Formula & Space group & Theory & Compression modulus [GPa] & observed \\
\hline
Cu$_2$Ga$_4$P$_2$Se$_3$S & #5 & PET-OMAD-S (machine-learned potential) & 74 & - \\
Lu3Sc3Al2N & Fmm2 & PET-OMAD-S (machine-learned potential) & 74 & - \\
Ga7P3As4 & R3m & PET-MAD-S 1.6 (machine-learned potential) & 69 & - \\
NaLiMgCoF$_6$ & #146 & DFT-PBEsol & 75 & - \\
Ag$_2$In$_2$STe$_3$ & #5 & PET-OMat-S (machine-learned potential) & 38 & - \\
YTlGeBr$_6$ & #149 & PET-OMat-S (machine-learned potential) & 13 & - \\
BaSrCdHg3 & R3m & PET-OMAD-S (machine-learned potential) & 34 & - \\
HgZn$_3$Se$_2$Te$_2$ & #160 & DFT-PBEsol & 52 & - \\
CsKO$_8$Br$_2$ & #166 & DFT (r2SCAN) & 16 & - \\
Y$_3$CuO & #63 & DFT-PBEsol & 85 & - \\
Al$_6$NAsSb$_4$ & #5 & DFT-PBEsol & 68 & - \\
HfAuIn & #187 & MACE-MPA-0 (machine-learned potential) & 124 & - \\
tetragonal LaVO$_4$ & #141 & DFT (r2SCAN) & 117 & LaVO4 (I41/amd): bulk modulus = 93 GPa (nanostructure, high-pressure XRD) \\
YRu$_4$P$_2$ & #136 & PET-MAD-S 1.6 (machine-learned potential) & 185 & - \\
Co$_6$Ni$_3$Cu & #38 & EAM (force field) & 174 & - \\
AgNCO & P21/m & r2SCAN+D3(BJ) & 25 & - \\
Ta$_8$RuAlC$_6$ & #187 & HISS & 295 & - \\
Hf$_2$ZrN & #65 & DFT-PBEsol & 144 & - \\
LaPd$_4$Al$_2$ & #139 & DFT-PBEsol & 137 & - \\
Li$_2$PdBr$_6$ & #162 & vdW-DF2 & 15 & - \\
MgNbCo$_2$ & #123 & SevenNet-l3i5 (machine-learned potential) & 114 & - \\
Ag$_6$TeO$_6$ & #148 & MACE-MPA-0 (machine-learned potential) & 51 & - \\
KHgS & C2/m & DFT-PBEsol & 30 & - \\
Nb$_2$Au & #69 & hybrid DFT (HSE06) & 185 & - \\
W4CoCuAl10 & P4/mmm & EAM (force field) & 123 & - \\
Cs$_2$NaMnH$_6$ & #164 & DFT-PBEsol & 12 & - \\
Mg$_2$MnGaN$_4$ & #31 & PET-OMat-S (machine-learned potential) & 134 & - \\
Hf$_3$ZrMo$_2$Si$_4$ & #38 & PET-MAD-S 1.6 (machine-learned potential) & 159 & - \\
CsAlTe2 & C2/c & DFT-PBEsol & 12 & - \\
LaRh$_2$CoGa$_4$ & #166 & DFT-PBEsol & 124 & - \\
V$_6$CrGa & #200 & DFT-PBEsol & 201 & - \\
SrZnSn$_2$ & #11 & DFT-PBEsol & 47 & - \\